* ZrSiO4 in #125: PBEsol (remark: without LO-TO splitting) highest optical phonon frequency at Γ 892 cm⁻¹; vs measured: ZrSiO4 (zircon, tetragonal, I41/amd): highest zone-centre phonon = 1008 cm⁻¹ (Raman spectroscopy)
* WMoS2Te2 in P-6m2: PET-OMAD-S+D3(BJ) (machine-learned potential) isotropic shear modulus μ (Hill approximation) 48.97 GPa, Young's modulus E in the Hill approximation 121.4 GPa, elastic stiffness coefficient c11 193.5 GPa, elastic stiffness coefficient c12 49.99 GPa, elastic stiffness coefficient c13 32.10 GPa, elastic stiffness coefficient c33 111.9 GPa
* TiTaCo3Al3 in Pmm2, at 6 GPa: EAM (force field) (remark: doubtful: it relaxed to a cell whose proportions differ from the given one's by over 8%) atomic volume 14.0 Å^3/atom
* ZrGeSi2O8 in C2/m: GW (G₀W₀@PBE) calculated electronic band gap 5.03 eV
* B2AsSb in #115, -1% biaxial strain parallel to (001): LDA lowest zone-centre optic mode frequency (negative when imaginary) 154.4 cm⁻¹
* α-LiGaO2 in #166, uniaxial strain ∥ [11-20]: -1.2%: MACE-MPA-0+D3(BJ) (machine-learned potential) atomic volume 8.7 Å^3/atom; vs measured: unstrained LiGaO2 (Pna21): volume = 10.75 Å³/atom (diffraction)
* Mn2FeCo in P4/mmm: PBE+rVV10L density of states N(E) averaged over approximately EF ± 0.2 eV 0.978 states/eV per atom, DOS spin polarization near EF 79.75 %, largest local magnetic moment (spin contribution) 2.771 Bohr magnetons
* CuIn4 in I4/mmm: PBE bulk elastic modulus 41 GPa
* CaCo2O4 in #63: r²SCAN calculated electronic band gap 0.78 eV
* Eu2Ru3Ga5 in #72: PBE+U atomic volume 19.2 Å^3/atom
* AgLiCl2 in R-3m, -1% uniaxial strain along [0001]: HSE06@PBE calculated electronic band gap 4.15 eV
* MnNiC2O6 in #148, in the CoNiC2O6 lattice: PBE magnetization M 0.30 Bohr magnetons per atom